SiSbAsO7 in P63; r2SCAN; ΔEf -1.69 eV atom⁻¹
BiSbSeTe2 in Cm; r2SCAN; ΔEf -0.25 eV atom⁻¹
AuCu3Sn4 in C2/m; PET-OMat-S (machine-learned potential); ΔEf -0.07 eV atom⁻¹
Sc5InN6 in C2/m; PET-OMat-S (machine-learned potential); ΔEf -1.58 eV atom⁻¹
Ni2Ga2S4BrCl3, two-dimensional structure; PET-OMat-S (machine-learned potential); ΔEf -0.62 eV atom⁻¹
In2AlAs2Sb in Imm2; LDA; ΔEf -0.20 eV atom⁻¹
La3BiAl4O12 in Im-3m; r2SCAN; ΔEf -3.33 eV atom⁻¹
ScGaIn2O6 in R3; PBE (remark: doubtful: it includes the strain energy of another functional's geometry); ΔEf -2.07 eV atom⁻¹
LaIrP in I41md; PET-OMat-S (machine-learned potential); ΔEf -1.19 eV atom⁻¹
Li3PSe4 in I-42m; PBE; ΔEf -0.77 eV atom⁻¹
AuCu in P-6m2; PBEsol (remark: doubtful: it includes the strain energy of another functional's geometry); ΔEf 0.05 eV atom⁻¹ [measured: AuCu (P4/mmm): formation enthalpy = -18 kJ/mol, or -0.091 eV/atom]
Sb4S3Se3 in P21/m; RPBE (remark: doubtful: it includes the strain energy of another functional's geometry); ΔEf -0.18 eV atom⁻¹
ZrGa2 in Cmmm; MACE-MPA-0 (machine-learned potential); ΔEf -0.58 eV atom⁻¹
Na3PSe4 in P-421c; PBEsol (remark: doubtful: it includes the strain energy of another functional's geometry); ΔEf -0.74 eV atom⁻¹
KNa5Sb2O8 in P2; PBEsol; ΔEf -1.72 eV atom⁻¹
MoSTe in Cm; PET-OMAD-S+D3(BJ) (machine-learned potential); ΔEf -0.64 eV atom⁻¹
Al5InP2As3Sb in Cm; PBE (remark: doubtful: it includes the strain energy of another functional's geometry); ΔEf -0.41 eV atom⁻¹
Hf3TeSe2S3, sheet; PBE (remark: doubtful: it includes the strain energy of another functional's geometry); ΔEf -1.36 eV atom⁻¹
Sc2BiSbSe4Te2 in Cm, two-dimensional structure, 1 layer; PET-OMat-S+D3(BJ) (machine-learned potential); ΔEf -0.85 eV atom⁻¹
Sb8Te4SeS7 in Pm; PBE+D3(BJ); ΔEf -0.25 eV atom⁻¹
Ca2GaTaO6 in I4/m; SevenNet-0 (machine-learned potential); ΔEf -2.78 eV atom⁻¹
HfTiGeSi3 in C2; PBE (remark: doubtful: it includes the strain energy of another functional's geometry); ΔEf -0.48 eV atom⁻¹
InGaAl4N6 in Cm; PBEsol; ΔEf -1.08 eV atom⁻¹
B2 SrCd; r²SCAN+D3(BJ) (remark: doubtful: it includes the strain energy of another functional's geometry); ΔEf -0.35 eV atom⁻¹